Computed values

DFT (r2SCAN) gives ordered Rb0.5Cs0.25K0.25AgS [C2/m] a calculated band gap of 0.78 eV.
HISS gives NbNi2 [P6/mmm] a calculated band gap of 0.00 eV.
rev-vdW-DF2 predicts that ordered AgIn0.5Ga0.5Se0.5Te1.5 [P1] (at p = 6 GPa) has a calculated band gap of 0.46 eV.
hybrid DFT (HSE06) predicts that ScMoN3 [Ama2] has a calculated band gap of 1.70 eV.
DD-r2SCANH predicts that RbAg2CuS2 [I4/mmm] (on the lattice of RbNa2CuS2) has a calculated band gap of 1.67 eV.
hybrid DFT (HSE06) predicts that B7P2Bi3Sb2 [R3m] has a calculated band gap of 0.75 eV.
optB88-vdW gives CuYSe2 [P3m1] a calculated band gap of 0.36 eV.
hybrid DFT (HSE06) gives CsCl-type RhIn [Pm-3m] (-0.8% (110) biaxial strain) a calculated band gap of 0.00 eV.
vdW-DF2 gives AlSbO4 [P3121] a calculated band gap of 2.30 eV.
rev-vdW-DF2 predicts that PbSnSSe [R3m] has a calculated band gap of 0.15 eV.
DFT (LDA) gives ordered Nb0.5Ta0.5C [R-3m] a calculated band gap of 0.00 eV.
DFT (PBEsol) predicts that ordered In0.25Al0.75P0.75As0.25 [Pmm2] has a calculated band gap of 1.27 eV.
DFT (LDA) predicts that InB4NAs4 [R3m] (+2.4% (10-10) biaxial strain) (remark: doubtful: the gap is so narrow that the bands may be crossed or inverted) has a calculated band gap of 0.04 eV.
PBE0 gives La2LuAlO6 [P21/c] (using the La2LuScO6 cell parameters) a calculated band gap of 6.81 eV.
DFT (r2SCAN) gives HgBe7S5Se3 [P3m1] a calculated band gap of 1.47 eV.
hybrid DFT (HSE06) gives Ga2Te5 [I4/m] (+3.6% [001]/[110] shear strain) a calculated band gap of 1.63 eV. Experiment gives Ga2Te5 (I4/m) a smallest direct gap of 1.36 eV (film, optical absorption corrected for scattering).